First-principles data

Compound	Space group	System	Method	Remark	Result	experiment
platinum disulfide (PtS2)	No. 164	+2% uniaxial strain along [1-100]	GFN1-xTB (tight binding)	-	mean atomic volume 16.8 Å^3/atom	unstrained PtS2 (P-3m1): volume 18.26 Å³/atom (diffraction)
BaCaLuAsO6	No. 131	+1% biaxial strain in the (001) plane	PBE	-	mean atomic volume 13.3 Å^3/atom	-
Ga2BAsSb2	No. 156	-	PBEsol	-	mean atomic volume 23.0 Å^3/atom	-
B32 lithium aluminide	-	-	PBE	-	lowest optical-branch frequency at the BZ center (negative for an imaginary mode) 268.5 1/cm	-
Hf2GeSiO8	No. 82	-	PBEsol	-	CBM effective mass 1.29 m_0	-
CrFeI4	Cm	-	LAK	-	mean density of states in a window of roughly ±0.2 eV centred on EF 0.604 states/eV per atom; spin polarization near EF -49.52 %; largest single-site spin moment (m_max) 3.788 Bohr magnetons	-
W2MoCrN4	No. 156	+1% biaxial strain in the (10-10) plane	PBE	doubtful	mean density of states in a window of roughly ±0.2 eV centred on EF 0.478 states/eV per atom; strain energy 4.378 meV atom⁻¹; average of the two in-plane principal stresses (tension taken as positive) 7.268 GPa	-
TiNbO4	No. 29	-3.6% biaxial strain in the (100) plane	PBEsol	-	mean density of states in a window of roughly ±0.4 eV centred on EF 0.510 states/eV per atom; spin polarization near EF 28.42 %; largest single-site spin moment (m_max) 0.337 Bohr magnetons	-
BaZrAl8	No. 12	+1.2% uniaxial strain along [010]	r²SCAN	-	unit cell dimension a 11.83 angstrom; cell parameter along the b axis 4.638 angstrom; unit-cell edge length c 8.103 angstrom; mass density 3.544 g/cc; average nearest-neighbor distance ⟨dNN⟩ 2.707 angstrom; minimum first-shell coordination distance d_min of Al 2.577 angstrom	-
MnTi2O4	No. 227	+1.5% uniaxial strain along [110]	PBEsol	-	mean density of states in a window of roughly ±0.4 eV centred on EF 0.535 states/eV per atom; spin polarization near EF -31.88 %; largest single-site spin moment (m_max) 3.602 Bohr magnetons; strain energy 1.090 meV atom⁻¹; longitudinal stress in uniaxial tension (+) or compression (−) 2.199 GPa	-
NbMo3S7Se	No. 156	-	PBE+D3(BJ)	-	mean density of states in a window of roughly ±0.4 eV centred on EF 0.197 states/eV per atom	-
TaNbC2	No. 187	-	vdW-DF-C09	-	mean atomic volume 13.0 Å^3/atom	-